[HSE06@PBE] SiSn (F-43m): theoretical VBM–CBM gap = 1.01 eV
[HSEsol] ZnS (zinc sulphide), (110)-oriented slab, approximately 10 Å thick: electron affinity χ = 3.22 eV
[PW91] CsI3 (Pnma), (001) surface, 10.5 Å film (remark: doubtful: it includes the strain energy of another functional's geometry): surface energy γ = 0.07 J/m²
[DFT (LDA)] Ge5Si2C5 (Pm, No. 6): electronic density of states near the Fermi level (within about 0.4 eV) = 0.082 states/eV per atom
[DFT (PBEsol)] wurtzite cadmium sulphide (P63mc, No. 186): mean atomic volume = 24.7 Å³ per atom; vs lab value: volume = 25.12 Å³/atom (diffraction)
[PBE0@PBE] Ga4AlP5 (gallium aluminum phosphide), (100)-oriented slab, thickness ≈ 9 Å, indexed as {310} in the underlying cubic cell: ionization energy = 5.35 eV
[DFT (PBEsol)] TaNb2WO8 (tantalum niobium tungsten oxide) (P-1, No. 2): electronic density of states near the Fermi level (within about 0.4 eV) = 0.447 states/eV per atom
[HSE06@PBE] GaAlAs2 (gallium aluminum arsenide) (Cm, No. 8), (010) surface plane, film thickness 6.0 Å: ionization energy = 5.76 eV
[DFT (PBE)] Cd3SSeTe (Imm2, No. 44), (010) surface plane, film thickness 6.6 Å: electron affinity χ = 4.13 eV
[DFT (PBE)] Mn2Sb (dimanganese antimonide) (P4/nmm, No. 129), (100) surface plane, film thickness 7.7 Å (remark: not the ground state): WF = 4.22 eV
[hybrid DFT (HSE06)] wurtzite AlAs (P63mc), neutral As vacancy, 36-atom cell: theoretical max. energy gap near EF = 1.100 eV, theoretical electronic gap between occupied and empty levels = 0.000 eV, total magnetization of the cell = 1 μ_B, max. atomic spin moment ms = 0.131 μ_B; vs lab value: undoped AlAs (F-43m): band gap = 2.16 eV
[HSE06@PBE] zinc-blende aluminum antimonide, (110) surface plane, film thickness 8.7 Å: electron affinity χ = 3.93 eV; vs lab value: electron affinity = 3.65 eV (single crystal, (110) face, photoelectric threshold minus gap)